Simulation summary

SnGeSSe3 [P3m1, trigonal] / PET-OMat-S+D3(BJ) (machine-learned potential) / cell volume per atom: 23.3 Å³ per atom
Sn7GeAs8Se8 [P2, monoclinic], at 3 GPa / PET-OMat-S+D3(BJ) (machine-learned potential) / cell volume per atom: 25.4 Å³ per atom
ZrSHCl [R3m, rhombohedral], uniaxial [1-100] strain of -1.2% / rVV10 / cell volume per atom: 17.2 Å³ per atom
Rh2Bi2SeS [P21, monoclinic] / HISS / cell volume per atom: 19.9 Å³ per atom
Zn3SO2 [Pm, monoclinic] / HSE06 hybrid DFT / cell volume per atom: 14.3 Å³ per atom
Y6PO12 [R-3, rhombohedral] / HSE12s / cell volume per atom: 12.7 Å³ per atom
NbSi2C3 [Imm2] / DFT (PBEsol) / cell volume per atom: 11.5 Å³ per atom
LiScAuIn [F-43m, cubic] / AM05 / cell volume per atom: 17.7 Å³ per atom
ZrSn3Te8 [R-3m, rhombohedral] / rVV10 / cell volume per atom: 33.4 Å³ per atom
BaMgW2O8 [I-4m2, tetragonal] / r2SCAN meta-GGA / cell volume per atom: 16.3 Å³ per atom
Mo3Cr5 [P4/mmm, tetragonal] / DFT (PBEsol) / cell volume per atom: 12.8 Å³ per atom
Rh2PtIn [I4/mmm, tetragonal] / SG4 / cell volume per atom: 15.2 Å³ per atom
Mo3WO12 [P1] / HSE06 hybrid DFT / cell volume per atom: 13.8 Å³ per atom
TlAlPAs [R3m, rhombohedral] / DFT (PBEsol) / cell volume per atom: 24.9 Å³ per atom
LaCuO3 [R-3c], -2.4% uniaxial strain along [0001] / r2SCAN meta-GGA / cell volume per atom: 11.4 Å³ per atom; vs lab value: unstrained LaCuO3 (R-3c): volume 11.54 Å³/atom (diffraction)
Cd2BN2Cl [C2/c, monoclinic] / HSE06 hybrid DFT / cell volume per atom: 17.9 Å³ per atom